HfV<sub>3</sub>Co<sub>4</sub>Si<sub>4</sub> in Pm, No. 6
functional: GGA-PBEsol
volume per atom: 12.3 Å3/atom

CoAgAl6 in R-3
functional: HSE
volume per atom: 18.4 Å3/atom

CsIO<sub>3</sub> in R3m, No. 160, (0001)-plane biaxial strain: -1.6%
functional: PET-OMat-S (machine-learned potential)
volume per atom: 21.4 Å3/atom
measured: unstrained CsIO3 (R3m): volume 20.37 Å³/atom (296 K, diffraction)

Cd<sub>4</sub>ZnSe<sub>5</sub> in I-4, No. 82, (001)-plane biaxial strain: -2.4%
functional: GGA-PBEsol
volume per atom: 26.5 Å3/atom

Ti<sub>3</sub>NbC<sub>2</sub>N<sub>2</sub> in R-3m, No. 166
functional: N12
volume per atom: 9.7 Å3/atom

Hg<sub>2</sub>Mg<sub>3</sub>SSe<sub>4</sub> in R3m, No. 160, +0.8% strain applied along the [0001] axis
functional: GGA-PBEsol
volume per atom: 26.6 Å3/atom

Nb2ZrS4Te2 in P-3m1
functional: rev-vdW-DF2
volume per atom: 22.4 Å3/atom

Sc<sub>2</sub>S<sub>2</sub>Se in R-3m, No. 166
functional: LDA
volume per atom: 21.0 Å3/atom

SrSnHf<sub>2</sub>O<sub>6</sub> in P4/mmm, No. 123
functional: r²SCAN
volume per atom: 13.8 Å3/atom

CsSnBiBr<sub>6</sub> in P312, No. 149
functional: HSE
volume per atom: 45.1 Å3/atom

CdHg<sub>3</sub>Te<sub>4</sub> in Pmn2<sub>1</sub>, No. 31, (001)-plane biaxial strain: -0.75%
functional: GGA-PBEsol
volume per atom: 34.2 Å3/atom

Ca<sub>2</sub>Bi<sub>2</sub>O<sub>7</sub> in C2/m, No. 12
functional: r²SCAN
volume per atom: 17.6 Å3/atom

Ca<sub>2</sub>PdAu<sub>3</sub>In<sub>2</sub> in P3m1, No. 156, under 1 GPa pressure
functional: LDA
volume per atom: 20.4 Å3/atom

PdIn<sub>4</sub> in I4<sub>1</sub>/a, No. 88
functional: PET-OMat-S (machine-learned potential)
volume per atom: 24.9 Å3/atom

anatase TiO2 in I41/amd
functional: BLYP
volume per atom: 12.1 Å3/atom
measured: volume 11.36 Å³/atom (diffraction)

TiMo<sub>3</sub>Se<sub>2</sub>Te<sub>6</sub> in P3m1, No. 156
functional: r2SCAN+rVV10
volume per atom: 24.9 Å3/atom